DFT results

galena (lead monosulfide) (space group No. 225), -1.5% uniaxial strain parallel to [001]
functional: GGA-PBE
average volume per atom: 27.1 A^3/atom
lab value: unstrained PbS (Fm-3m): volume 26.06 Å³/atom (250 K, diffraction)

hafnium titanium niobium nitride HfTiNb2N4 (space group No. 25)
functional: r²SCAN
average volume per atom: 10.6 A^3/atom

Si5GeN8 (space group No. 6), biaxial ε∥ = -2.4%, (100) plane
functional: SevenNet-l3i5 (machine-learned potential)
average volume per atom: 10.6 A^3/atom

Ag2CuIn (space group P3m1), at 2.5 GPa
functional: r²SCAN
average volume per atom: 17.0 A^3/atom

tantalum aluminum nitride TaAlN (space group No. 129)
functional: GGA-PBEsol
average volume per atom: 13.0 A^3/atom

Pt4GeSi3 (space group No. 26), -1% uniaxial strain parallel to [010]
functional: PET-OMAD-S (machine-learned potential)
average volume per atom: 15.1 A^3/atom

Cd2SSe (space group No. 160)
functional: GGA-PBEsol
average volume per atom: 26.5 A^3/atom

Bi4Sb2Te5Se (space group No. 156)
functional: PBE+D3(BJ)
average volume per atom: 32.0 A^3/atom

lanthanum copper titanium oxide LaCuTi2O6 (space group No. 123)
functional: CHGNet 0.3.0 (machine-learned potential)
average volume per atom: 11.9 A^3/atom

Sr2PdCdO4 (space group P4/mmm)
functional: LDA
average volume per atom: 16.9 A^3/atom

Mn-Fe-Pd-Ni compound MnFe2Pd4Ni5 (space group No. 25), biaxial ε∥ = -1%, (001) plane
functional: PET-OMat-S (machine-learned potential)
average volume per atom: 12.7 A^3/atom

indium aluminum arsenide In4AlAs5 (space group No. 119), -2.4% uniaxial strain parallel to [100]
functional: PBE+D3
average volume per atom: 27.6 A^3/atom

InBP2 (space group No. 12)
functional: GGA-PBEsol
average volume per atom: 16.7 A^3/atom

Ag-In compound AgIn (space group No. 123), biaxial ε∥ = +1.2%, (001) plane
functional: revPBE+D3(BJ)
average volume per atom: 19.8 A^3/atom

titanium tantalum niobium nitride TiTa2Nb2N5 (space group No. 160), at 8 gigapascals
functional: PET-OMAD-S (machine-learned potential)
average volume per atom: 10.0 A^3/atom

SnGe2SiO8 (space group No. 143), at 10 gigapascals
functional: GGA-PBE
average volume per atom: 15.8 A^3/atom

hafnium zirconium carbide Hf3Zr2C5 (space group No. 166), +2% uniaxial strain parallel to [0001]
functional: GGA-PBEsol
average volume per atom: 12.6 A^3/atom

zirconium(IV) carbide (space group No. 194)
functional: r²SCAN
average volume per atom: 13.0 A^3/atom
lab value: ZrC (Fm-3m): volume 12.98 Å³/atom (298 K, diffraction)

layered perovskite KLaTiO4, biaxial ε∥ = +0.8%, (001) plane
functional: SevenNet-0 (machine-learned potential)
average volume per atom: 14.7 A^3/atom
lab value: unstrained KLaTiO4 (P4/nmm): volume 14.20 Å³/atom (298 K, diffraction)

Ga2SbF (space group No. 166)
functional: GGA-PBE
average volume per atom: 19.2 A^3/atom

tin silicide SnSi3 (space group No. 115)
functional: PET-MAD-S 1.6 (machine-learned potential)
average volume per atom: 23.5 A^3/atom

In2PAs (space group No. 160)
functional: GGA-PBE
average volume per atom: 28.0 A^3/atom

tantalum niobium tungsten sulfide TaNbW2S8 (space group No. 25), biaxial ε∥ = +3%, (010) plane
functional: PBE+D3(BJ)
average volume per atom: 19.0 A^3/atom

CoNi7Al8 (space group Pmmm)
functional: MACE-MPA-0 (machine-learned potential)
average volume per atom: 12.0 A^3/atom

Ba2LaCu2InO7 (space group Pmm2)
functional: MACE-MPA-0 (machine-learned potential)
average volume per atom: 15.4 A^3/atom

Ga2PSb (space group No. 156)
functional: PET-OMat-S (machine-learned potential)
average volume per atom: 25.4 A^3/atom

RuGe (space group F-43m)
functional: GGA-PBE
average volume per atom: 20.8 A^3/atom

beryllium silicon nitride (space group No. 187)
functional: GGA-PBEsol
average volume per atom: 9.4 A^3/atom
lab value: BeSiN2 (Pna21): volume 8.36 Å³/atom (diffraction)

Ru2FeSn (space group Fm-3m), -1.2% biaxial strain in the (001) plane
functional: GGA-PBEsol
average volume per atom: 14.4 A^3/atom
lab value: unstrained Ru2FeSn (Fm-3m): volume 14.91 Å³/atom (diffraction)

SnSi6C7 (space group No. 160), biaxial ε∥ = -1%, (0001) plane
functional: r²SCAN
average volume per atom: 10.9 A^3/atom

tin oxide Sn6O (space group No. 162), at 8 gigapascals
functional: GGA-PBEsol
average volume per atom: 21.2 A^3/atom

zinc-blende AlAs (space group F-43m)
functional: r²SCAN
average volume per atom: 22.9 A^3/atom
lab value: volume 22.67 Å³/atom (diffraction)